Compound & Space group & System & Method & Result & lab value \\
\hline
trigonal Ag$_2$MgTe$_2$ & P$\bar{3}$m1, No. 164 & - & r2SCAN+rVV10 & density 6.62 g/cm³; energy above competing phases 43 meV/atom; cohesive energy 3.03 eV/atom & - \\
orthorhombic NiIrGe$_2$(110) surface & Pmc2$_1$, No. 26 & sites: 1 & RPA, on RPBE's structures & adsorption energy of H in the RPA -0.30 eV & - \\
trigonal BiInTeO$_6$(0001) surface & P312, No. 149 & - & r2SCAN+rVV10 & surface energy 0.83 J/m2 & - \\
monoclinic TlVO$_3$ & P2$_1$/m, No. 11 & - & r2SCAN+rVV10 & net moment 0.00 μB/atom & - \\
orthorhombic Ca$_4$Bi$_2$O & Pnma, No. 62 & - & r2SCAN & energy of formation -1.69 eV/atom & - \\
monoclinic ZrTi$_7$O$_{16}$(010) surface & C2/m, No. 12 & on: cation & r2SCAN & adsorption energy of H2O on a metal or metalloid ion -0.79 eV; adsorption energy of NH3 on a metal or metalloid ion -1.07 eV; adsorption energy of H2O on a metal or metalloid ion less that of NH3 0.27 eV & - \\
hexagonal Li$_2$AcPt$_3$ & P6/mmm, No. 191 & - & r2SCAN & net moment 0.00 μB/atom & - \\
rhombohedral LiNiAlBr$_6$ & R3, No. 146 & - & r2SCAN & volume 25.7 Å³/atom & - \\
rhombohedral PbLu$_6$Bi$_9$Te$_{24}$ & R3m, No. 160 & - & r2SCAN & density 7.23 g/cm³; energy above competing phases 38 meV/atom; cohesive energy 3.32 eV/atom; states at Fermi level 0.29 per eV per atom & - \\
triclinic V$_{17}$S$_{32}$ & P$\bar{1}$, No. 2 & - & r2SCAN & volume 18.2 Å³/atom & - \\
monoclinic Ta$_8$MoN$_{15}$(110) surface & C2/m, No. 12 & - & r2SCAN & surface energy 1.62 J/m2 & - \\
cubic Na$_6$O(SO$_4$)$_2$ & Fm$\bar{3}$m, No. 225 & - & HSE06 & calculated least direct gap 4.72 eV & - \\
Ag2CdGeS4 & I-4 & - & HSE06 & calculated least direct gap 1.97 eV; calculated band gap with spin-orbit coupling 1.96 eV & Ag2CdGeS4 (orthorhombic, Pna2_1, Pna21): band gap = 2.32 eV \\
monoclinic Ta$_2$O$_5$ & C2/c, No. 15 & - & r2SCAN & shear modulus 37 GPa; Young's modulus 88 GPa & Ta2O5 (amorphous): Young's modulus = 140 GPa (film); Ta2O5 (phase not stated): shear modulus = 58 GPa (effective C44 of textured sputtered film, surface acoustic waves) \\
monoclinic Ca$_9$Fe$_2$N$_8$ & C2/m, No. 12 & - & r2SCAN & density 2.98 g/cm³; energy above competing phases 63 meV/atom; cohesive energy 4.38 eV/atom & - \\
trigonal Sr$_5$Ta$_4$O$_{15}$ & P$\bar{3}$c1, No. 165 & - & HSE06 & calculated least direct gap 4.95 eV & Sr5Ta4O15 (P-3m1): band gap = 4.75 eV (powder) \\
Na2Ho3Ir4Ge10 & P4/mbm & - & r2SCAN & density 9.22 g/cm³; energy above competing phases 64 meV/atom; states at Fermi level 0.27 per eV per atom & - \\
triclinic CsRbPdGe$_2$(010) surface & P$\bar{1}$, No. 2 & - & r2SCAN+rVV10 & surface energy 0.32 J/m2 & - \\
GaSn2Bi & I-42d & face: (0 0 1) & r2SCAN+rVV10, with faces that a learned potential relaxed and DFT didn't & formation energy of a 5 nm particle, from slabs that a learned potential relaxed and DFT didn't 0.206 eV per atom & - \\
tetragonal SnGe$_2$O$_6$ & P4$_2$/mnm, No. 136 & - & r2SCAN+U & energy of formation -1.90 eV/atom & - \\
trigonal AlSi$_2$S & P$\bar{3}$m1, No. 164 & neutral S vacancy (V$_{\mathrm{S}}$), S-rich chemical potentials & HSE06 & defect formation energy 4.27 eV & - \\
orthorhombic Ni$_3$B(110) surface & Pnma, No. 62 & non-spin-polarized & r2SCAN & surface energy 2.57 J/m2 & - \\
tetragonal LaAgSb$_2$ & P4/nmm, No. 129 & - & r2SCAN & net moment 0.00 μB/atom & - \\
tetragonal Ba$_3$Nb$_2$O$_7$ & I4/mmm, No. 139 & neutral O vacancy (V$_{\mathrm{O}}$), O-rich chemical potentials & r2SCAN & defect formation energy 6.34 eV & - \\